First-principles data

[GGA-PBEsol] Cd5S3Se2 (R3m): mh* (harmonic average over directions) = 0.213 m₀
[SevenNet-0 (machine-learned potential)] NaSc2AuO4 (C2/m): Voigt–Reuss–Hill shear modulus = 29.78 GPa, VRH-averaged elastic modulus E = 82.32 GPa
[MACE-MPA-0 (machine-learned potential)] La3RuAl2O9 (P4/mmm): cell volume per atom = 11.6 A^3/atom
[r2SCAN+rVV10] Sn2Ge2SeSTe2 (Pm), -1.5% biaxial strain parallel to (001): average in-plane stress (tensile positive) = -1.220 GPa
[DFT-LDA] SiO2 (C2): mh* (harmonic average over directions) = 4.797 m₀
[GGA-PBE] NaLiNb2O6 (R3), +0.8% biaxial strain in the (0001) plane: strain energy per atom = 1.178 meV per atom, average in-plane stress (tensile positive) = 2.221 GPa
[MACE-MPA-0 (machine-learned potential)] cubic perovskite KZnF3, uniaxial [001] strain of -2.4%: strain energy per atom = 2.437 meV per atom, uniaxial normal stress (compression negative) = -2.360 GPa
[PET-OMat-S (machine-learned potential)] RuCo (Cmmm): minimum optical phonon frequency ω_min at the Γ point (imaginary modes negative) = -171.2 cm^-1
[HSE] rocksalt YN: calculated bandgap = 1.13 eV [observed: band gap 1.5 eV]
[PET-OMat-S (machine-learned potential)] Li16Nb2N8O (R-3), +1.5% biaxial strain parallel to (11-20): strain energy per atom = 2.202 meV per atom, average in-plane stress (tensile positive) = 2.345 GPa
[PET-OMat-S (machine-learned potential)] NiCu4 (R-3m): formation enthalpy = 0.00 eV per atom
[HSE] hexagonal FeSe (P63/mmc): maximum spin magnetic moment on a single atom = 3.400 μB
[AM05] Zr5Al2C3 (R-3m), +0.8% biaxial strain parallel to (11-20): average DOS within approximately ±0.2 eV of the Fermi level = 0.309 states/eV per atom
[DFT-LDA] MgGeN2 (R3m): minimum optical phonon frequency ω_min at the Γ point (imaginary modes negative) = 153.6 cm^-1
[GGA-PBEsol] PbSrTi2O6 (P4mm), uniaxial [110] strain of -1.5%: mean strain normal to the load axis = 0.547 %
[GGA-PBEsol] kesterite Cu2ZnGeSe4, uniaxial [110] strain of -3%: cell volume per atom = 21.2 A^3/atom [observed: unstrained Cu2ZnGeSe4 (I-42m): volume 21.73 Å³/atom (diffraction)]
[SevenNet-0 (machine-learned potential)] Au (Fm-3m): cell volume per atom = 18.1 A^3/atom [observed: volume 16.96 Å³/atom (diffraction)]
[DFT-LDA] Mg2ZrGeO6 (R3): electron effective mass m* = 0.61 m₀
[GGA-PBE] RuZrMo4N6 (P3m1), keeping the HfZrMo4N6 lattice: average DOS within approximately ±0.4 eV of the Fermi level = 0.569 states/eV per atom
[GGA-PBE] tetragonal PbTiO3, uniaxial [100] strain of -1.5% (remark: without LO-TO splitting): maximum zone-center phonon frequency (no LO-TO splitting) = 755 cm^-1 [observed: unstrained PbTiO3 (tetragonal perovskite, P4mm): highest zone-centre phonon 626.8 cm⁻¹ (ceramic, 300 K, unpolarised Raman)]
[GGA-PBE] Li4PtPdF12 (R-3m) (remark: doubtful): mh* (harmonic average over directions) = 7.569 m₀
[GGA-PBE] Na2H2OSe (Pm), 8 GPa: mh* (harmonic average over directions) = 0.732 m₀
[HSEsol] LuAl3O6 (R3), +0.8% uniaxial strain along [1-100]: calculated Eg (direct) = 6.575 eV
[MACE-MPA-0 (machine-learned potential)] WSnO4 (P4/mmm): Voigt–Reuss–Hill shear modulus = 92.08 GPa, VRH-averaged elastic modulus E = 247.6 GPa, νH = 0.344, polycrystalline P-wave velocity = 6.412 km/s, polycrystalline transverse sound velocity = 3.125 km/s, ΘD (elastic) = 473.5 K